orthorhombic hafnium(IV) nitride (Hf3N4) (space group Pnma, orthorhombic); r2SCAN; atomic volume 12.1 Å³ per atom [observed: Hf3N4 (I-43d): volume 10.75 Å³/atom (diffraction)]
monoclinic Pd3Cu7 (space group C2/m, monoclinic), +1.2% [001] uniaxial strain; LDA; average DOS within approximately ±0.2 eV of the Fermi level 0.318 states/eV per atom
orthorhombic Nb2WTiO8 (space group Cmmm, orthorhombic); r²SCAN+D3(BJ); average DOS within approximately ±0.4 eV of the Fermi level 0.371 states/eV per atom
monoclinic MgCdZn4Se6 (space group Cm, monoclinic); HSE06; ⟨dNN⟩ (Se site, 4-fold coordination) 2.521 Å
trigonal CuGaAs2Se6 (space group P-31c, trigonal), same cell size and shape as CuGaP2Se6; HSE06+D3(BJ); calculated band gap Eg 0.79 eV
orthorhombic V2CuGa (space group Ama2, orthorhombic); WC; calculated band gap Eg 0.00 eV
CrFeIr2 (space group Pmmm); MACE-MPA-0 (machine-learned potential); bulk modulus B0 255 GPa
tetragonal NiPdHg2 (space group P4/mmm, tetragonal); MS-PBEl (remark: doubtful); average Fermi velocity 4.772 10⁵ m/s
LaZrNO2 (space group I212121); MACE-MPA-0+D3(BJ) (machine-learned potential); formation enthalpy -2.95 eV atom⁻¹
anti-ThCr2Si2-type Gd2BiO2, under +3% shear between [001] and [100]; HSE06; calculated band gap Eg 0.00 eV
rhombohedral HgBiAsSe (space group R3m, rhombohedral); PET-OMAD-S (machine-learned potential) (remark: without LO-TO splitting); highest Γ-point phonon frequency 202 cm⁻¹
TiNi6Zn (space group P-6m2); OFR2; average DOS within approximately ±0.2 eV of the Fermi level 0.990 states/eV per atom; spin polarization around the Fermi energy -34.16 %; highest spin magnetic moment among all atomic sites 0.135 μ_B